Computed values

Br2ClCsPb [P4/mmm], under 2 GPa pressure by HSE06 -> calculated band gap 2.21 eV [experimental value: Br2ClCsPb (phase not stated) at ambient pressure: band gap = 2.57 eV (polycrystal)]
Cd6S2SeTe3 [Cm], +2% biaxial strain in the (001) plane by PET-MAD-S 1.6 (machine-learned potential) -> energy relative to the unstrained cell 3.968 meV/atom, mean in-plane stress, positive in tension 1.040 GPa
SnGe3Se4 [Pm] by LDA (VWN) -> hole mass (harmonic mean over directions) 0.355 m_e
wurtzite zinc(II) selenide, (0001) biaxial strain, ε = +0.75% by PBE+D3(BJ) -> volume 22.9 Å³/atom [experimental value: unstrained ZnSe (P63mc): volume = 22.39 Å³/atom (diffraction)]
IPRu [P-6m2] by PBE (remark: doubtful: it includes the strain energy of another functional's geometry) -> formation energy 0.27 eV/atom
BiGaPd4Y4 [P4/m] by PBE (remark: doubtful) -> lattice constant a 7.659 Å, lattice constant c 3.794 Å, mean distance from the Ga site to its 4 nearest neighbours 2.948 Å
Co3Nb2Ru3 [P-4m2], under uniaxial strain of +0.5% in the [100] direction by PET-OMat-S (machine-learned potential) -> volume 13.6 Å³/atom
cubic cesium tin triiodide, (111) biaxial strain, ε = -2.4% by PBE -> mean in-plane stress, positive in tension -0.466 GPa
Mo2NbS8Ti [P3m1], (0001) biaxial strain, ε = +1% by PBE+D3(BJ) -> strain normal to the (0001) plane -0.332 %
ordered Cd0.5Mg0.5BrI [Pmm2] by PBE+D3(BJ) -> lowest optical phonon at the zone centre (negative if imaginary) 26.57 cm⁻¹, mean electronic relative permittivity 3.763, long-wavelength refractive index (mean over directions) 1.940
ordered Ge0.375Si0.625 [Cm], under 4 GPa pressure by Tersoff (force field) -> volume 20.1 Å³/atom
CuNb2 [P4/mmm] by PET-OMat-S (machine-learned potential) -> formation energy 0.64 eV/atom